formula, space group, case, method, remark, result, measured
plattnerite (lead(IV) oxide), -, "biaxial ε_∥ = +2.4%, (100) plane", HSE12s, -, volume per atom 14 Å3/atom, unstrained PbO2 (P42/mnm): volume = 13.87 Å³/atom (diffraction)
AuRhO2, No. 194, -, r2SCAN, -, cell parameter a 3.100 Å; unit-cell edge length c 12.25 Å; density 10.81 g/cc; average nearest-neighbour interatomic distance 2.053 Å, -
BeNaAgSiSe4, No. 82, -0.8% strain applied along the [110] axis, r2SCAN, without LO-TO splitting, maximum zone-center phonon frequency (no LO-TO splitting) 489 1/cm, -
Rb (rubidium), No. 70, -, HSE06, doubtful: it includes the strain energy of another functional's geometry, E − E_bcc 57.33 meV/atom, -
BaPdGe3, No. 107, -1% strain applied along the [110] axis, r2SCAN+D3(BJ)-ATM, -, calculated bandgap energy 0.0 eV, -
CrCoNi2, No. 123, -, MS-PBEl, -, volume per atom 11 Å3/atom, -
In2GaNSb2, No. 156, "biaxially strained by +3% in the (11-20) plane, cell otherwise fixed", HSE06, -, calculated bandgap energy 0.0 eV, -
Sn3Ge5, No. 25, -, LDA, -, lowest Γ-point phonon frequency excluding acoustic modes (imaginary reported as negative) 48.50 1/cm, -